{"compound": "Ni4Zn3Al", "space_group": "No. 139", "method": "SevenNet-0 (machine-learned potential)", "lowest ω_opt(Γ) (< 0 if imaginary) [1/cm]": 113.2}
{"compound": "BeHgZnS3", "space_group": "Imm2", "system": "-0.75% biaxial strain in the (100) plane", "method": "r2SCAN meta-GGA", "remark": "without LO-TO splitting", "highest-frequency Γ mode without LO–TO splitting [1/cm]": 543}
{"compound": "tetragonal SZO", "method": "SevenNet-l3i5 (machine-learned potential)", "atomic volume [Å³/atom]": 14.4, "experiment": "SrZrO3 (Pnma): volume 13.79 Å³/atom (diffraction)"}
{"compound": "TaRuC", "space_group": "P-62m", "method": "LAK", "calculated band gap [eV]": 0.00}
{"compound": "Cu4As", "space_group": "No. 87", "method": "r2SCAN meta-GGA", "lowest ω_opt(Γ) (< 0 if imaginary) [1/cm]": 110.2}
{"compound": "AgAlSiS4", "space_group": "No. 82", "system": "under biaxial strain of +1% in the (001) plane", "method": "DFT (PBEsol)", "remark": "without LO-TO splitting", "highest-frequency Γ mode without LO–TO splitting [1/cm]": 518}
{"compound": "Cu2CdPbS2Se2", "space_group": "No. 5", "method": "r2SCAN meta-GGA", "ρ [g cm⁻³]": 5.860, "mean nearest-neighbour distance [angstrom]": 2.397, "a-axis lattice constant [angstrom]": 12.76, "b lattice parameter [angstrom]": 5.760, "c lattice constant [angstrom]": 5.779, "lattice angle β of the conventional cell [deg]": 116.8}
{"compound": "Al5As2Sb3", "space_group": "No. 166", "system": "under biaxial strain of -3% in the (11-20) plane", "method": "PET-OMAD-S (machine-learned potential)", "remark": "without LO-TO splitting", "highest-frequency Γ mode without LO–TO splitting [1/cm]": 294}
{"compound": "IrInS", "space_group": "No. 31", "method": "SOGGA", "remark": "without LO-TO splitting", "highest-frequency Γ mode without LO–TO splitting [1/cm]": 425}
{"compound": "Cd2PbSSeTe", "space_group": "No. 107", "method": "PET-MAD-S 1.6 (machine-learned potential)", "remark": "without LO-TO splitting", "highest-frequency Γ mode without LO–TO splitting [1/cm]": 181}
{"compound": "Sr3CaCl8", "space_group": "Pm-3m", "method": "PET-OMat-S (machine-learned potential)", "formation enthalpy [eV per atom]": -2.64}
{"compound": "CoGe2 (cobalt digermanide)", "space_group": "No. 64", "system": "under biaxial strain of +1.5% in the (001) plane", "method": "DFT (PBEsol)", "density of states within about 0.4 eV of the Fermi energy [states/eV per atom]": 0.469, "elastic strain energy [meV atom⁻¹]": 5.205, "average in-plane stress (tensile positive) [GPa]": 3.890}